Compound, Symmetry, Case, Theory, Remark, Result, measured
HfZr2TiS8, I-42m, -, PBEsol, -, volume 20 Å³ per atom, -
rocksalt VC, "Fm-3m, no. 225", 20 GPa, MS2, without LO-TO splitting, highest zone-center phonon frequency 646 cm⁻¹, -
rhombohedral Bi2RuFeO6, "R3, no. 146", -0.8% biaxial strain parallel to (0001), PBE, -, strain normal to the (0001) plane 1.242 %, -
rocksalt HfN, -, -, PBE, -, volume 12 Å³ per atom, volume 11.53 Å³/atom (diffraction)
trigonal ordered Hg0.5Zn0.5Se, "P3m1, no. 156", -, PBEsol, -, volume 25 Å³ per atom, -
monoclinic Zr2PtNiSi4, "Pm, no. 6", -, LDA, -, calculated band gap 0.0 eV, -
HfZrS3O, Amm2, -, PBE, -, calculated band gap 0.0 eV, -
GeF2, Fm-3m, -, LDA, doubtful: it includes the strain energy of another functional's geometry, energy relative to the P212121 structure 138.8 meV/atom, -
Heusler TiFe2Sn, -, -, PBEsol, -, lattice constant a 5.968 Å; density 8.696 g/cm³; mean distance to the nearest neighbour 2.584 Å; shortest distance from Sn to its first shell of neighbours 2.584 Å; longest distance from Sn to its first shell of neighbours 2.584 Å, a = 6.074 Å (diffraction)
tetragonal La2NiVO6, "P4/mmm, no. 123", -, PBE, -, volume 12 Å³ per atom, -
orthorhombic Ti2TaRu3, "Cmmm, no. 65", [001]–[100] shear strain: +0.75%, PBEsol, doubtful, density of states within about 0.4 eV of the Fermi level 0.578 states/eV per atom, -
Ru, Im-3m, -, r2SCAN, -, density of states within about 0.2 eV of the Fermi level 1.869 states/eV per atom, -